Compound & Space group & System & Functional & Remark & Result & measured \\
\hline
HfSe3 & P2_1/m, monoclinic & Cr(Hf) center, 1 of 8 replaced & r2SCAN+rVV10 & - & a 5.446 angstrom; unit-cell parameter b 3.693 angstrom; c-axis lattice parameter 9.438 angstrom; mean distance between the dopant and its 8 nearest neighbours 2.694 angstrom; lattice volume change on a per-atom basis -0.479 % & - \\
GeS & R3m, rhombohedral & (11-20) surface, 11.3-Å-thick slab & DFT-PBEsol & - & CBM depth below vacuum 4.08 eV & GeS (Pnma): electron affinity 4.11 eV (photoemission ionisation energy minus band gap) \\
LaCuOTe & P4/nmm, tetragonal & neutral v(Te) center, 32-atom cell, μi = μi(pure element) & hybrid DFT (HSE06) & doubtful: it includes the strain energy of another functional's geometry & formation energy E_f 2.84 eV & - \\
InGaAl2P4 & P222_1, orthorhombic & Si(P) center (next to 4 Al), 1 of 16 replaced & DFT (LDA) & doubtful & net spin magnetic moment per cell 0.220 Bohr magnetons; largest on-site spin moment 0.036 Bohr magnetons & - \\
TiNbMo2 & F-43m, cubic & neutral Nb(Ti) center, calculated in a cell of 32 atoms & DFT-PBEsol & - & DOS near EF (about ±0.4 eV) 1.029 states/eV per atom & - \\
PdCu5Zn6 & Cmmm & - & DFT (r2SCAN) & - & DOS near EF (about ±0.4 eV) 0.274 states/eV per atom & - \\
Fr3CsH4O4 & P1, triclinic & - & DFT (r2SCAN) & doubtful & hole eff. mass (directional harmonic avg.) 2.312 m₀ & - \\
YScInN3 & Imm2, orthorhombic & neutral Sc(Y) center, calculated in a cell of 30 atoms & DFT (r2SCAN) & - & theoretical widest gap in the density of states around EF 1.615 eV; theoretical energy separation between the highest filled and lowest empty states 1.615 eV & - \\
ScPd2Ga & P63/mmc & (10-10) surface, 11.1 Å film & DFT-PBEsol & - & surface energy σ 1.85 J m⁻² & - \\
SrCuO2 & Cmcm, orthorhombic & Pd(Cu) center, 1 of 8 replaced & AM05 & doubtful: it includes the strain energy of another functional's geometry & substitution energy 0.38 eV & - \\
Ge3Sn3Si2 & Cm, monoclinic & - & HSE12 & - & hole eff. mass (directional harmonic avg.) 0.109 m₀ & - \\
ScIrO4 & P2_1/c, monoclinic & - & r2SCAN+rVV10 & - & DOS near EF (about ±0.4 eV) 0.556 states/eV per atom & - \\
ScNbAs & P4/nmm & Hf substituting for Sc, 1 in 8 & r2SCAN+rVV10 & - & substitution energy 0.44 eV & - \\
TiIr2In & P4/mmm, tetragonal & (110) surface, 8.4-Å-thick slab & r2SCAN+rVV10 & - & DOS near EF (about ±0.2 eV) 0.625 states/eV per atom & - \\
TiIrGe & P-6m2, hexagonal & Ga(Ge) center, 1 of 12 replaced & mBEEF & doubtful: it includes the strain energy of another functional's geometry & substitution energy 0.04 eV & - \\
HfZr2Se2Te4 & P1, triclinic & I(Te) center (site 1 of 4), 1 of 16 replaced & r2SCAN+D3(BJ) & - & a 3.918 angstrom; unit-cell parameter b 6.635 angstrom; c-axis lattice parameter 10.35 angstrom; mean distance between the dopant and its 3 nearest neighbours 3.013 angstrom; lattice volume change on a per-atom basis 0.326 % & - \\